LDA gives CdSrCuO3 (Imm2) a crystallographic density Dx of 6.831 g/cm3, a mean distance to the closest neighbouring atom of 2.039 Å, an a-axis lattice constant of 3.281 Å, a unit-cell edge length b of 3.821 Å, a c-axis lattice parameter of 12.08 Å and a Cd-site bond length averaged over the 7 nearest neighbours of 2.446 Å.
rev-vdW-DF2 gives SnPbO2 (Pmn21) a crystallographic density Dx of 7.830 g/cm3, a mean distance to the closest neighbouring atom of 2.200 Å, an a-axis lattice constant of 3.473 Å, a unit-cell edge length b of 11.99 Å, a c-axis lattice parameter of 3.644 Å and an O-site bond distance averaged over the first neighbor shell of 2.463 Å.
PBEsol gives Hf2TiMoO8 (Cm) a crystallographic density Dx of 6.514 g/cm3, a mean distance to the closest neighbouring atom of 1.926 Å, an a-axis lattice constant of 12.75 Å, a unit-cell edge length b of 3.885 Å, a c-axis lattice parameter of 6.790 Å and a cell angle beta (conventional cell) of 107.7 °.
PBE predicts that MgCo2O3 (P3m1) has a crystallographic density Dx of 4.404 g/cm3, a mean distance to the closest neighbouring atom of 1.973 Å, an a-axis lattice constant of 3.259 Å, a c-axis lattice parameter of 15.59 Å and a Co-site bond length averaged over the 4 nearest neighbours of 1.984 Å.
r2SCAN gives AuHg3 (Pm-3n) a crystallographic density Dx of 14.99 g/cm3, a mean distance to the closest neighbouring atom of 2.890 Å, an a-axis lattice constant of 5.615 Å and a Hg-site bond length averaged over the 14 nearest neighbours of 3.263 Å.
PBE+D3(BJ) predicts that Janus SnSSe (P3m1) has a crystallographic density Dx of 5.315 g/cm3, a mean distance to the closest neighbouring atom of 2.640 Å, an a-axis lattice constant of 3.749 Å, a c-axis lattice parameter of 5.897 Å and a Sn-site bond length averaged over the 6 nearest neighbours of 2.654 Å.
PBE+D3(BJ) gives NbPtSe4 (P2/m) a crystallographic density Dx of 7.828 g/cm3, a mean distance to the closest neighbouring atom of 2.554 Å, an a-axis lattice constant of 5.650 Å, a unit-cell edge length b of 3.625 Å, a c-axis lattice parameter of 6.255 Å and a cell angle beta (conventional cell) of 90.73 °.
r2SCAN gives ordered Si0.5Ge0.5 (P63/mmc) a crystallographic density Dx of 4.702 g/cm3, a mean distance to the closest neighbouring atom of 2.612 Å, an a-axis lattice constant of 3.765 Å, a c-axis lattice parameter of 5.795 Å and a smallest separation between any silicon atom and another atom of 2.612 Å.
r2SCAN predicts that disodium molybdate (Fd-3m) (+1% biaxial strain in the (001) plane) has a crystallographic density Dx of 3.618 g/cm3, a mean distance to the closest neighbouring atom of 1.944 Å, a minimum first-shell distance around Mo of 1.775 Å, a longest Mo–neighbour distance in the first coordination sphere of 1.775 Å and an ε⊥ (normal to the (001) plane) of -0.575 %. In experiments on unstrained Na2MoO4 (cubic, H1_1 type, Fd-3m), the density is 3.6 g/cm³.
PBE gives Sr2ZrPbO6 (P4/mmm) a crystallographic density Dx of 6.285 g/cm3, a mean distance to the closest neighbouring atom of 2.268 Å, an a-axis lattice constant of 4.230 Å, a c-axis lattice parameter of 8.413 Å and a Pb-site bond length averaged over the 6 nearest neighbours of 2.126 Å.
PBEsol predicts that Cs2Pt (P63/mmc) has a crystallographic density Dx of 7.154 g/cm3.
LDA predicts that TaBiO4 (Cmcm) has a crystallographic density Dx of 9.139 g/cm3, a mean distance to the closest neighbouring atom of 2.022 Å, an a-axis lattice constant of 3.900 Å, a unit-cell edge length b of 15.21 Å, a c-axis lattice parameter of 5.563 Å and a Ta-site bond length averaged over the 6 nearest neighbours of 1.975 Å. In experiments on TaBiO4 (phase not stated), the density is 9.149 g/cm³ (from XRD lattice parameters).
PBEsol predicts that Fe3CoPdAu (Amm2) has a crystallographic density Dx of 11.48 g/cm3, a mean distance to the closest neighbouring atom of 2.532 Å, an a-axis lattice constant of 3.685 Å, a unit-cell edge length b of 3.772 Å, a c-axis lattice parameter of 11.03 Å and an Au-site bond length averaged over the 12 nearest neighbours of 2.650 Å.
PBEsol gives spinel trigermanium tetranitride a crystallographic density Dx of 6.524 g/cm3, a mean distance to the closest neighbouring atom of 1.925 Å, an a-axis lattice constant of 8.232 Å and a smallest separation between any germanium atom and another atom of 1.898 Å. In the lab, it shows a density of 6.57 g/cm³ (γ, spinel) and a = 8.213 Å (powder, X-ray diffraction).
PBEsol predicts that ScBa2BiO6 (P4/mmm) has a crystallographic density Dx of 7.014 g/cm3, a mean distance to the closest neighbouring atom of 2.239 Å, an a-axis lattice constant of 4.204 Å, a c-axis lattice parameter of 8.367 Å and a Ba-site bond length averaged over the 12 nearest neighbours of 2.973 Å.
PBE gives Hf2PbSi (Pmn21) a crystallographic density Dx of 11.66 g/cm3, a mean distance to the closest neighbouring atom of 2.722 Å, an a-axis lattice constant of 3.954 Å, a unit-cell edge length b of 7.483 Å, a c-axis lattice parameter of 5.701 Å and a Hf-site bond distance averaged over the first neighbor shell of 2.807 Å.